{"formula": "wurtzite CdO", "sg": "P63mc", "case": "-1% biaxial strain in the (11-20) plane", "xc": "PET-OMat-S (machine-learned potential)", "energy relative to the unstrained structure [meV atom⁻¹]": 0.926, "mean in-plane normal stress in the tension-positive convention [GPa]": -0.824}
{"formula": "wurtzite GeSi", "xc": "GFN1-xTB (tight binding)", "remark": "without LO-TO splitting", "highest phonon wavenumber at q = 0 (without LO–TO splitting) [cm^-1]": 333, "measured": "Si0.5Ge0.5 (diamond-type random alloy, Fd-3m): highest zone-centre phonon 490 cm⁻¹ (film, 300 K, Raman scattering)"}
{"formula": "Mn3PtN", "sg": "R-3m", "case": "+2% biaxial strain in the (10-10) plane", "xc": "LDA", "D(E) averaged from about 0.4 eV below to about 0.4 eV above EF [states/eV per atom]": 1.225, "largest atomic spin magnetic moment [μ_B]": 2.029}
{"formula": "MoS4W", "sg": "P-6m2", "case": "+1.2% biaxial strain parallel to (0001)", "xc": "GFN1-xTB (tight binding)", "remark": "doubtful: it relaxed to a cell whose proportions differ from the given one's by over 8%", "volume [Å3/atom]": 18}